First-principles data

With r²SCAN+D3(BJ), we obtain for HfTiS4 (space group P-6m2) (1 + 1 superlattice) (remark: doubtful: the gap is so narrow that the bands may be crossed or inverted) a calculated band gap of 0.11 eV. Calculations on Zr₄IrCu (space group #123) with TM yield a calculated band gap of 0.00 eV. Calculations on Cs₂Al₂BiAsH₂ (space group #156) (2 + 2 superlattice) with HSE06 yield a calculated band gap of 0.44 eV. Calculations on ordered CuAl₀.₅Ga₀.₅O₂ (space group #187) (2 + 2 superlattice) with LDA+U yield a calculated band gap of 1.60 eV. Experiment gives CuAl0.5Ga0.5O2 (alloy, R-3m) a band gap of 2.84 eV (optical absorption). With HSE06, we obtain for magnesium metasilicate post-perovskite (space group #63) a calculated band gap of 7.04 eV. In experiments on MgSiO3 (enstatite, Pbca), the band gap is 8.8 eV (300 K, normal-incidence specular reflectance). With HSE06, we obtain for Ta₃Fe (space group #63) a calculated band gap of 0.00 eV. Calculations on ordered Zn₀.₅Cd₀.₅S (space group #129) (2 + 2 superlattice) with HSE03 yield a calculated band gap of 0.77 eV. With HSE06, we obtain for ordered Na₀.₅Li₀.₅TiS₂ (space group #10) (1 + 1 superlattice) a calculated band gap of 0.00 eV. With r2SCAN, we obtain for BaGa3Ge (space group I4mm) a calculated band gap of 0.00 eV. With HSEsol, we obtain for RuPSe (space group #14) a calculated band gap of 0.93 eV. Calculations on Cr₃Fe₃N₂ (space group #150) (1 + 1 superlattice) with mBEEF yield a calculated band gap of 0.00 eV. With SCAN+rVV10, we obtain for rutile-type ZrO2 (space group P42/mnm) a calculated band gap of 4.12 eV. In the lab, ZrO2 (phase not stated) shows a band gap of 5.8 eV. With WC, we obtain for Hf₂AgN (space group #194) a calculated band gap of 0.00 eV. With mBEEF, we obtain for YGe₂ (space group #191) a calculated band gap of 0.00 eV. In the lab, YGe2 (phase not stated) shows a band gap of 0 eV (a metal, no gap). With HSE03, we obtain for a sheet of MnSeTe (two layers, turned 180°, Se over Se) a calculated band gap of 0.00 eV. With Hartree-Fock, we obtain for LaGaTeSe (space group #6) (2 + 2 superlattice) a calculated band gap of 6.57 eV. Calculations on 1T-hafnium diselenide (space group #164) with HSE06+D3(BJ) yield a calculated band gap of 1.06 eV. Experiment gives it a band gap of 1.13 eV (CdI2 type, indirect, optical absorption). With HISS+SOC, we obtain for ordered Ti₃Sn₀.₅Ge₀.₅N (space group #12) (2 + 2 superlattice) a calculated band gap of 0.00 eV. Calculations on CdHgSn2Se2 (space group Pmma) (2 + 2 superlattice) with HSE06 yield a calculated band gap of 0.00 eV. Calculations on CaSi2 (space group I41/amd) with HSE06 yield a calculated band gap of 0.00 eV. As measured, CaSi2 (I41/amd) has a band gap of 0 eV (α-ThSi2 type, a metal, no gap). With PBEsol, we obtain for FeMoCoPt (space group #129) (1 + 1 superlattice) a calculated band gap of 0.00 eV. With HSE06, we obtain for CsAuTe (space group #63) a calculated band gap of 2.49 eV. With r2SCAN, we obtain for VCoNiSi₃ (space group #160) (remark: doubtful: the gap is so narrow that the bands may be crossed or inverted) a calculated band gap of 0.12 eV. With HSE06, we obtain for a sheet of ordered GeSe₀.₅Te₀.₅ (two layers, turned 180°, Se over a deeper Ge) a calculated band gap of 0.00 eV.